Task: estimate the r2SCAN+rVV10 result for AlGa3PAs3 (R3m) ((11-20) biaxial strain, ε = +2.4%).
Answer: average volume per atom 22.7 A^3/atom

Q: What does r2SCAN+rVV10 give for Mo2WO8 (P-3m1) ((0001) biaxial strain, ε = +1.5%)?
A: The electronic DOS in a window of about ±0.4 eV centered on the Fermi energy is 0.285 states/eV per atom, the ΔE vs. the undeformed cell is 3.006 meV per atom and the ⟨σ_∥⟩ (tension positive) is 2.148 GPa.

Task: estimate the r2SCAN result for In2B3N2Sb3 (Imm2).
Answer: ΔE_f 0.47 eV/atom

Q: What does PBEsol give for TiWGe (P4/nmm)?
A: The ΔE_f is -0.07 eV/atom.

Task: estimate the r2SCAN result for MoSi2-type Au2Al (I4/mmm) (+0.8% uniaxial strain along [110]).
Answer: unit-cell edge length a 3.354 Å, c-axis length 8.761 Å, mass density 14.18 g/cm3, mean NN distance 2.730 Å, minimum first-shell coordination distance d_min of Al 2.730 Å and largest Al–ligand distance in the first coordination shell 3.354 Å

Q: What does PBEsol give for Rh7V (Fm-3m)?
A: The min. optical phonon freq. at Γ (imag. as negative) is 101.8 cm-1, the λ_e-ph is 0.426 and the electron mean free path (EMFP) at 300 K is 6.343 nm.

Task: estimate the AM05 result for Sn2SrS3 (C2/m).
Answer: average volume per atom 25.1 A^3/atom

Q: What does PBEsol give for Al2Ag2Se3S (C2)?
A: The hole conductivity effective mass (directional harmonic mean) is 0.403 mₑ, the Hill shear modulus is 18.06 GPa, the aggregate Young's modulus Y (VRH) is 48.98 GPa, the highest zone-center phonon frequency of the computed cell is 411.2 cm-1, the ΔH_mix relative to AgAlSe2 (I-42d) and AgAlS2 (I-42d) is 2.688 meV per atom and the transverse sound velocity v_t of the polycrystalline aggregate is 1.933 km s⁻¹.

Q: What does HSE12s give for Sn4NiCo (R-3m)?
A: The calculated band gap is 0.00 eV.

Task: estimate the PBEsol result for ZnLi2Br3Cl (Cm).
Answer: ΔE_f -1.42 eV/atom

Task: estimate the evGW0@r2SCAN result for CuRbCs4O2Te (P4/mmm).
Answer: calculated band gap 1.95 eV

Q: What does OFR2 give for WHf2N3 (I4/mmm)?
A: The electronic DOS in a window of about ±0.2 eV centered on the Fermi energy is 0.415 states/eV per atom.

Task: estimate the HISS result for Sn2Se (P63/mmc) (remark: doubtful: it relaxed to a cell whose proportions differ from the given one's by over 8%).
Answer: average volume per atom 26.1 A^3/atom

Task: estimate the r2SCAN result for full-Heusler TaFe2Al (Fm-3m) (+1.6% biaxial strain in the (110) plane).
Answer: calculated E_g^dir 0.620 eV

Task: estimate the PET-MAD-S 1.6 (machine-learned potential) result for titanium monosulfide (P63/mmc) (-3.6% [1-100] uniaxial strain, lateral dimensions fixed).
Answer: min. optical phonon freq. at Γ (imag. as negative) 228.1 cm-1

Q: What does PBEsol give for SnAgCa2 (P4/mmm)?
A: The second-order elastic constant C33 is 68.57 GPa, the second-order elastic constant C44 is 33.38 GPa, the directionally averaged bare plasma frequency is 5.439 eV, the free-carrier plasma energy in the ab plane is 6.143 eV, the c-axis Drude plasma frequency is 3.643 eV and the direction-averaged ρλ is 14.57 10⁻¹⁶ Ω m².

Task: estimate the MVS result for SnTiO3 (P21/m) (on the lattice of PbTiO3).
Answer: calculated E_g^dir 2.067 eV

Task: estimate the PBEsol result for Pd5Pt (Cmmm).
Answer: bulk modulus 219 GPa

Q: What does PBEsol give for Mo3WN4 (Pmm2)?
A: The Debye temperature derived from elastic moduli is 620.3 K.

Q: What does M06-SX give for AlGaTeS (P3m1)?
A: The calculated band gap is 1.69 eV.

Q: What does LDA give for tetragonal silicon disulfide ((001) biaxial strain, ε = -1.6%)?
A: The average volume per atom is 20.2 A^3/atom.
Experiment gives unstrained SiS2 (I-42d) a volume of 21.34 Å³/atom (diffraction).

Task: estimate the PBEsol result for AlGaSb2 (R3m).
Answer: average volume per atom 29.3 A^3/atom

Task: estimate the PET-OMAD-S (machine-learned potential) result for Li2MgGeS2Se2 (C2) (remark: without LO-TO splitting).
Answer: highest-frequency Γ mode without LO–TO splitting 392 cm-1

Task: estimate the r2SCAN result for copper gallium diselenide (I-42m).
Answer: mass density 5.049 g/cm3, mean NN distance 2.301 Å, unit-cell edge length a 5.542 Å, c-axis length 12.47 Å and average distance between Ga and its 4 nearest neighbours 2.470 Å
Experimentally, CuGaSe2 (chalcopyrite, I-42d) has a density of 5.57 g/cm³ (X-ray density, X-ray diffraction).